Computed values

Calculations on ordered Mg₀.₂₅Zn₀.₇₅S (P3m1) with GGA-PBEsol yield a calculated band-gap energy of 2.3 eV. In the lab, Mg0.25Zn0.75S (alloy, P63mc) shows a band gap of 3.95 eV (film, 300 K, optical transmission).